- CsInP2S7 in C2: HSE06 hybrid DFT volume 28.6 Å³/atom
- monoclinic CuGe$_{2}$As$_{3}$ in Cc, #9: r2SCAN meta-GGA volume 22.0 Å³/atom
- zb-chromium arsenide: r2SCAN+rVV10 volume 22.2 Å³/atom; vs lab value: CrAs (Pnma): volume = 15.57 Å³/atom (diffraction)
- hexagonal CaGa$_{5}$ in P6/mmm, #191: r2SCAN+rVV10 volume 19.7 Å³/atom
- hexagonal YTh$_{2}$ in P$\bar{6}$m2, #187: r2SCAN meta-GGA volume 32.3 Å³/atom
- tetragonal Ag$_{2}$InBSe$_{4}$ in I$\bar{4}$, #82: r2SCAN+rVV10 volume 23.1 Å³/atom
- HoNbB4 in P6/mmm: r2SCAN meta-GGA volume 10.3 Å³/atom
- rhombohedral Zr$_{30}$AlSn$_{18}$Si$_{5}$ in R$\bar{3}$m, #166: r2SCAN meta-GGA volume 21.3 Å³/atom
- MgIrO4 in P21/c: r2SCAN meta-GGA volume 10.8 Å³/atom
- tetragonal Ca$_{4}$Sb$_{2}$Te in I$\bar{4}$2d, #122: r2SCAN meta-GGA volume 30.5 Å³/atom
- orthorhombic Ba$_{2}$Sb$_{2}$O$_{7}$ in Imma, #74: r2SCAN+rVV10 volume 14.7 Å³/atom
- tetragonal Ca$_{3}$ZrO$_{5}$ in I4/mcm, #140: r2SCAN+rVV10 volume 13.9 Å³/atom